Computed values

HgInAlTe4 [I-4]
functional: PBE+D3
calculated minimum direct band gap: 1.175 eV

α-SnO [P4/nmm], +0.5% biaxial strain in the (001) plane
functional: PBE+D3(BJ)
remark: doubtful: the gap is so narrow that the bands may be crossed or inverted
calculated minimum direct band gap: 1.833 eV
measured: unstrained SnO (P4/nmm): smallest direct gap = 2.27 eV

wurtzite cadmium monosulfide, ε_biax = -0.8% in the (0001) plane
functional: GGA-PBEsol
calculated minimum direct band gap: 0.956 eV
measured: unstrained CdS (wurtzite, P63mc): band gap = 2.45 eV

zinc-blende copper monoiodide
functional: PBE0
calculated minimum direct band gap: 2.908 eV
measured: band gap = 3.06 eV (sphalerite, 298 K)

LaBiAl2O6 [I-42m], +1.5% uniaxial strain along [100]
functional: LAK
calculated minimum direct band gap: 3.331 eV

BeCdO2 [P3m1]
functional: HSE06
calculated minimum direct band gap: 0.548 eV

In2GeSiO7 [Cm, No. 8], ε_biax = -1% in the (010) plane
functional: HSE06@PBE
calculated minimum direct band gap: 4.368 eV

pyrochlore lanthanum dititanate, ε_biax = +3% in the (110) plane
functional: GGA-PBEsol
calculated minimum direct band gap: 2.689 eV
measured: unstrained La2Ti2O7 (monoclinic perovskite, P21): band gap = 3.8 eV

ordered Hf0.25Zr0.75O2 [Amm2, No. 38]
functional: LDA
calculated minimum direct band gap: 4.086 eV

SrCaHf2O6 [P4/mmm, No. 123], pressurized to 3 GPa
functional: LDA
calculated minimum direct band gap: 3.648 eV

ordered Al1.5Ga0.5O3 [R3, No. 146]
functional: GGA-PBEsol
calculated minimum direct band gap: 4.935 eV
measured: Al1.5Ga0.5O3 (alloy, R-3c): band gap = 7.88 eV (film, XPS energy-loss onset)

TlTaS3 [Pnma, No. 62], uniaxially strained by +0.75% along [100]
functional: PBE0@PBE
calculated minimum direct band gap: 1.953 eV
measured: unstrained TlTaS3 (Pnma): optical gap = 0.78 eV (at an unstated temperature)

BaAl2SnO6 [R3, No. 146]
functional: PBE0@PBE
calculated minimum direct band gap: 4.072 eV

ordered W0.25Mo0.75O3, freestanding sheet, -1% in-plane biaxial strain
functional: LDA
calculated minimum direct band gap: 2.270 eV

defect chalcopyrite zinc indium telluride, ε_biax = +1.6% in the (001) plane
functional: GLLB-SC
calculated minimum direct band gap: 1.494 eV
measured: unstrained ZnIn2Te4 (I-4): smallest direct gap = 1.87 eV (reflectivity)

GeSi5 [I-4m2, No. 119], -1.5% biaxial strain parallel to (110), zero out-of-plane strain
functional: GW (G0W0 from PBE)
calculated minimum direct band gap: 0.986 eV